Calculations on Mg2PbZrO6 (space group Fm-3m) with HSE06@PBE yield a computed band gap of 2.17 eV.
With DFT (PBEsol), we obtain for SiO2 (silicon(IV) oxide) (space group C2/c) ([100] axis strained uniaxially by -0.75%) a volume of 15.1 Å³/atom. When unstrained SiO2 (P3121) is measured, the volume is 12.56 Å³/atom (diffraction).